{"compound": "SnGe4SeTe4(11-20) surface", "space_group": "R3m, no. 160", "system": "d_slab = 8.4 Å", "method": "DFT-HSE06", "calculated smallest direct gap [eV]": 1.117}
{"compound": "CaMg2I6", "space_group": "C2/m", "method": "DFT (LDA)", "calculated smallest direct gap [eV]": 3.309}
{"compound": "β-Ge3N4", "space_group": "P63/m", "system": "(0001) surface, 7.7 Å film", "method": "DFT-HSE06", "calculated smallest direct gap [eV]": 1.977}
{"compound": "1T-HfSe2", "space_group": "P-3m1", "system": "sheet, 5 layers", "method": "DFT-PBE", "calculated smallest direct gap [eV]": 1.438, "lab value": "bulk HfSe2 (1T, P-3m1): smallest direct gap 2.02 eV (reflectivity)"}
{"compound": "Sc2InN3", "space_group": "P-3m1, no. 164", "method": "DFT-r2SCAN", "calculated smallest direct gap [eV]": 2.533}
{"compound": "BN", "space_group": "P-6m2, no. 187", "system": "2D sheet, 1L", "method": "DFT-HSE06", "calculated smallest direct gap [eV]": 6.110, "lab value": "BN (hexagonal (h-BN), P63/mmc): smallest direct gap 6.4 eV (film, 300 K, photocurrent spectroscopy)"}
{"compound": "HfTiO4", "space_group": "P2/c", "system": "(001) surface, 5.1 Å film", "method": "r2SCAN+D3(BJ)-ATM", "calculated smallest direct gap [eV]": 3.255}
{"compound": "γ-GaSe", "space_group": "R3m", "system": "sheet, 2 layers", "method": "r2SCAN+D3(BJ)", "calculated smallest direct gap [eV]": 2.022, "lab value": "GaSe (R3m): band gap 3.0 eV (film, doped, 2 layers, 77 K, Scanning tunnelling spectroscopy)"}
{"compound": "InI", "space_group": "Cmcm, no. 63", "method": "HSE06@PBE", "calculated smallest direct gap [eV]": 1.821}
{"compound": "ordered Bi2Se0.5Te2.5", "space_group": "P2/m, no. 10", "system": "2D sheet, 1L", "method": "DFT-HSE06", "calculated smallest direct gap [eV]": 1.770}
{"compound": "GeO2(001) surface", "space_group": "P4_32_12, no. 96", "system": "d_slab = 7.3 Å", "method": "HSE06@PBE", "calculated smallest direct gap [eV]": 3.719, "lab value": "bulk GeO2 (rutile, P42/mnm): band gap 4.6 eV (single crystal, spectroscopic ellipsometry)"}
{"compound": "Sb2SeTe2", "space_group": "R3m", "system": "sheet, 1 layer", "method": "PBE+D4", "calculated smallest direct gap [eV]": 0.891, "lab value": "bulk Sb2SeTe2 (alloy, R-3m): band gap 0.42 eV (98 K, FTIR)"}
{"compound": "tetragonal SiS2", "space_group": "I-42d", "system": "(110) surface, 9.7 Å film", "method": "HSEsol", "calculated smallest direct gap [eV]": 3.443}
{"compound": "NaCl-type LiH(001) surface", "system": "d_slab = 10.1 Å", "method": "PBE0@PBE", "calculated smallest direct gap [eV]": 4.440}
{"compound": "zinc-blende ZnO(110) surface", "system": "d_slab = 8.1 Å", "method": "DFT-r2SCAN", "calculated smallest direct gap [eV]": 1.607, "lab value": "bulk ZnO (zinc blende, F-43m): band gap 3.27 eV"}
{"compound": "Na2S(110) surface", "space_group": "Fm-3m, no. 225", "system": "d_slab = 15.8 Å", "method": "HSE06@PBE", "calculated smallest direct gap [eV]": 3.443}